DFT results

r²SCAN gives D019 Fe3Ge in P63/mmc a net moment of 1.9 μB per atom. In experiments on Fe3Ge (P63/mmc), the saturation moment per atom is 1.637 μB (hexagonal DO19, 5 K, VSM magnetometry).

r²SCAN+D4 predicts that HgNbO3 in P-31m has a net moment of 0.0 μB per atom.